PBEsol+D3(BJ)+SOC predicts that ordered AgBr0.25Cl0.75 in Amm2 has a theoretical minimum vertical band gap of 0.957 eV.

HSE06 predicts that As1 Cs1 S2 in Cm has a theoretical minimum vertical band gap of 2.105 eV.

PBEsol predicts that Ba1 Sc2 Te4 in Cccm has a theoretical minimum vertical band gap of 1.433 eV.

rev-vdW-DF2 gives ordered Ge0.5Si0.5C in P-6m2 (+0.5% uniaxial strain along [1-100]) a theoretical minimum vertical band gap of 1.565 eV.

mTASK predicts that ordered GaSe0.75S1.25 in P1 (+2.4% biaxial strain in the (001) plane) has a theoretical minimum vertical band gap of 2.135 eV.

r²SCAN+D3(BJ)-ATM+SOC gives Cs1 F6 Ge2 Na1 in Pm a theoretical minimum vertical band gap of 4.194 eV.

QSGW gives Al1 Ga2 N3 in P3m1 a theoretical minimum vertical band gap of 4.534 eV. When Al1 Ga2 N3 (alloy, P63mc) is measured, the band gap is 4.09 eV (film, photoluminescence peak).

mBJ gives Cd1 Li2 Se4 Si1 in I-4 (-2.4% uniaxial strain along [100], other dimensions held) a theoretical minimum vertical band gap of 3.609 eV.